Computed values

At the GGA-PBEsol level, BaAl4 [I4/mmm] shows a formation energy of -0.2 eV/atom. When it is measured, the formation enthalpy is -28 kcal/mol, or -0.243 eV/atom (298 K). At the GGA-PBE level, Sb$_{3}$AlAs$_{4}$ [Pmm2] shows a formation energy of 0.0 eV/atom. At the GGA-PBEsol level, MnCrRhCo [P4/mmm] (2 + 2 superlattice) shows a formation energy of 0.1 eV/atom. According to GGA-PBE, Al$_{2}$SbAs [Pca2$_{1}$] (SL with (m, n) = (2, 2)) has a volume of 27 Å³/atom. At the rev-vdW-DF2 level, HfZrTaNbSe$_{8}$ [Pm] (SL with (m, n) = (2, 2)) shows a formation energy of -1.1 eV/atom. According to GW (G0W0@PBE), AlGaO$_{3}$ [Cm] (SL with (m, n) = (1, 1)) has a computed band gap of 5.8 eV. Experimentally, AlGaO3 (alloy, R-3c) has a band gap of 6.45 eV (film, XPS energy-loss onset). At the SevenNet-0 (machine-learned potential) level, IrNiPtCu$_{3}$ [P3m1] (SL with (m, n) = (1, 1)) shows a bulk modulus of 182 GPa. At the rSCAN level, TaNbSi$_{2}$C$_{4}$ [P3m1] (SL with (m, n) = (2, 2)) shows a density of states within about 0.4 eV of the Fermi level of 0.342 states/eV per atom. According to GGA-PBE, Sr$_{2}$Pd$_{4}$As$_{2}$SbP [P4mm] (SL with (m, n) = (2, 2)) has a density of states within about 0.4 eV of the Fermi level of 0.428 states/eV per atom. At the GGA-PBE level, Li$_{2}$BaSi [Pmmn] shows a density of states within about 0.4 eV of the Fermi level of 0.201 states/eV per atom. According to PET-MAD-S 1.6 (machine-learned potential), Hg$_{2}$SSe [P-4m2] has a volume of 28 Å³/atom. According to PBE+D3(BJ), a freestanding sheet of NbSeTe (bilayer, parallel stacking, Se above a hollow site) has a density of states within about 0.2 eV of the Fermi level of 0.969 states/eV per atom and a binding energy of the two layers of 0.613 J/m². At the mBJ level, Cd$_{3}$ZnS$_{2}$Se$_{2}$ [Pm] shows a hole mass (harmonic mean over directions) of 0.519 m_e. According to DFT-LDA, Ti$_{2}$Zr$_{2}$SiGe [Amm2] (SL with (m, n) = (1, 1)) has a computed band gap of 0.0 eV. At the HSE level, a freestanding sheet of ScSbTe$_{3}$ shows a computed band gap of 1.4 eV. At the GGA-PBE level, AlInMnNi [P4mm] (SL with (m, n) = (3, 3)) shows a density of 7.264 g/cm³, a mean distance to the nearest neighbour of 2.631 Å, a lattice constant a of 2.930 Å, a lattice constant c of 20.40 Å, a mean distance from Al to its 13 nearest neighbours of 2.704 Å and a mean distance from In to its 13 nearest neighbours of 2.897 Å. At the DFT-LDA level, SSeSn4Te2 [Pm] (remark: doubtful) shows an electron effective mass of 0.21 m_e. According to Stillinger-Weber (force field), Hg4TeSSe2 [P3m1] (1 + 1 superlattice) has a shear modulus (Hill average) of 17.23 GPa, a Young's modulus (Hill average) of 46.44 GPa, an elastic constant C11 of 72.56 GPa, an elastic constant C12 of 39.98 GPa, an elastic constant C13 of 37.76 GPa and an elastic constant C33 of 82.27 GPa. According to LDA (VWN), MnSTe [P2/m] has a computed band gap of 0.0 eV. According to GGA-PBE, Ag [C2/m] has a volume of 18 Å³/atom. As measured, Ag (Fm-3m) has a volume of 17.05 Å³/atom (293 K, diffraction). At the PBE0 level, CdHgZn$_{2}$Se$_{2}$Te$_{2}$ [Pmm2] (SL with (m, n) = (1, 1)) shows a computed band gap of 1.8 eV. According to rSCAN, Pd2GeSi [Pmc21] has a computed band gap of 0.0 eV. According to MACE-MPA-0 (machine-learned potential), TiZrN$_{2}$ [P-6m2] has a formation energy of -1.7 eV/atom. According to r²SCAN, CaAlIn [Imma] (SL with (m, n) = (1, 1)) has a density of 4.216 g/cm³, a mean distance to the nearest neighbour of 3.058 Å, a lattice constant a of 5.710 Å, a lattice constant b of 6.065 Å, a lattice constant c of 8.273 Å and a mean distance from Al to its 6 nearest neighbours of 2.908 Å. According to GGA-PBE, Ge$_{2}$TeS$_{3}$ [C2] has a computed band gap of 1.6 eV. At the rVV10 level, a freestanding sheet of NbS$_{2}$ shows a work function of 5.4 eV. At the HSE level, a freestanding sheet of Zn$_{2}$PBr (two monolayers stacked with a 180° twist, bromine above phosphorus) (remark: doubtful) shows an ionization potential of 4.8 eV. At the r2SCAN+rVV10 level, a freestanding sheet of PtSSe shows a computed smallest direct gap of 1.900 eV. At the r²SCAN level, a freestanding sheet of PbSe (bilayer, parallel stacking, Pb above a hollow site) (remark: doubtful) shows an electron affinity of 5.9 eV. At the GGA-PBEsol level, FePtNi$_{2}$ [Pmm2] shows a formation energy of -0.1 eV/atom. At the SevenNet-0 (machine-learned potential) level, Sn$_{2}$GeSi [P-4m2] shows a volume of 29 Å³/atom. At the DFT-LDA level, a freestanding sheet of SnSSe shows a computed band gap of 0.8 eV.